DFT results

At the HSE06 level, Ti2SrBa2O7 [I4/mmm] shows a calculated energy band gap of 3.5 eV.
At the r2SCAN+U+rVV10 level, CrCdKCl6 [P-31c] shows an energy above the hull (EAH) of 26 meV/atom and a density of 2.85 g/cm³.
At the r2SCAN level, SnBaTl2Te4 [I-42m] shows a r2SCAN gap without SOC of 0.64 eV.
At the r2SCAN level, Mg3InN [Pm-3m] shows a minimum Mg–N interatomic distance of 2.18 Å and a minimum Mg–In interatomic distance of 3.08 Å.
According to r2SCAN+rVV10, C5H8IN3 [P21/c] has an electron effective mass at 10° from the a axis of 2.5 m0, an electron mass 10° off the ab-plane normal of 5.3 m0 and a m_e*[010] of 24 m0.
At the r2SCAN+rVV10 level, TmScIn2Te4 [P2/m] shows an absorptive part of the interband relative permittivity at 0.5 eV of 0.11, an absorptive part of the interband relative permittivity at 0.75 eV of 0.22, an absorptive part of the interband relative permittivity at 1 eV of 0.45, an absorptive part of the interband relative permittivity at 1.25 eV of 0.95, an absorptive part of the interband relative permittivity at 1.5 eV of 2.8 and an absorptive part of the interband relative permittivity at 2 eV of 5.1.
According to r2SCAN, PtIrRhTa [Pmmm] has a minimum Rh–Pt interatomic distance of 2.75 Å and a minimum Ta–Ir interatomic distance of 2.75 Å.
At the r2SCAN level, Y2Ag2In3 [C2/m] shows an average volume per atom of 23 Å^3/atom.
At the r2SCAN level, InPt6Hf [P4/mmm] shows a resistivity–mean free path product along the worst axis of 18.0 ×10⁻¹⁶ Ω m².
At the r2SCAN level, Rh2Fe3Y2B4 [Fmmm] shows an unsigned quadrupole coupling constant (QCC) of B of 0.788 MHz and a highest B NQR frequency of 0.411 MHz.
According to r2SCAN+rVV10, Np2MnK2Se6 [C2/m] has a m_e*[010] of 15 m0 and an electron effective mass along a of 24 m0.
At the r2SCAN level, InNaAs2O7 [C2/c] shows an average volume per atom of 13 Å^3/atom. In experiments on InNaAs2O7 (C2/c), the volume is 13.10 Å³/atom (293 K, diffraction).
According to r2SCAN, Pt4Rh3Fe2 [C2/m] has an electron occupation of the 3d subshell per iron atom of 6.4, an occupied Fe 3d band centre relative to E_F of -3.84 eV, an electron occupation of the 4d subshell per rhodium atom of 8.3, an occupied Rh 4d band centre relative to E_F of -2.81 eV, an electron occupation of the 5d subshell per platinum atom of 8.9 and an occupied Pt 5d band centre relative to E_F of -3.82 eV.
According to r2SCAN+rVV10, La6NSe3S2 [C2/m] has a real part of the dielectric function at 633 nm of -1.1 and an imaginary permittivity ε″ at 633 nm of 2.1.
At the r2SCAN level, Sn3ZnPt2Ca2 [Cm] shows a minimum Pt–Zn interatomic distance of 2.67 Å, a minimum Pt–Sn interatomic distance of 2.71 Å and a minimum Ca–Pt interatomic distance of 2.98 Å.
According to r2SCAN, double perovskite OsMgSr2O6 has a mean imaginary part of the interband dielectric function from 800 to 2500 nm of 0.32.
At the r2SCAN+U level, NiNd2O4 [P42/ncm] shows an electron effective mass m* of 0.66 m0.
According to r2SCAN, Ca2NiPdN [P4/mmm] (remark: metallic, and in good metals electrons carry most of the heat) has a B/G of 1.89, a longitudinal acoustic velocity of 5.48 km s⁻¹, a transverse sound velocity of 3.05 km s⁻¹, a Debye velocity of 3.40 km s⁻¹, a Debye temperature θ_D of 390 K and a minimal lattice thermal conductivity (k_min) of 0.96 W/m·K.
At the r2SCAN level, CuPd4LaSb2 [R-3m] shows a minimum Pd–Cu interatomic distance of 2.54 Å, a minimum Pd–Sb interatomic distance of 2.63 Å and a minimum La–Pd interatomic distance of 3.21 Å.
According to r2SCAN+rVV10, AlNb4Te4 [Pbam] has an average volume per atom of 26 Å^3/atom.
According to r2SCAN+rVV10, Hg2TeSe [P-4m2] has a DOS(E_F) of 0.007 per eV per atom.
At the r2SCAN level, Sn2Rh3Nb [Imma] shows a heat of formation of -0.4 eV atom⁻¹.
At the r2SCAN+rVV10 level, Sr3EuCl8 [I4/mmm] shows an electron DOS mass m_de of 0.69 m0, an effective density of states at the conduction band edge at room temperature of 1.4e+19 cm^-3, an energy distance to the next-lowest conduction band with the same spin orientation of 0.07 eV, an energy separation to the opposite-spin conduction band minimum of 0.20 eV, an effective hole mass for density of states calculations of 18 m0 and a valence-band effective DOS at room temperature of 1.9e+21 cm^-3.
According to HSE06, LiAuCm4O8 [Cmmm] has a calculated direct gap E_g^dir of 3.18 eV and a calculated band gap including spin-orbit coupling of 2.46 eV.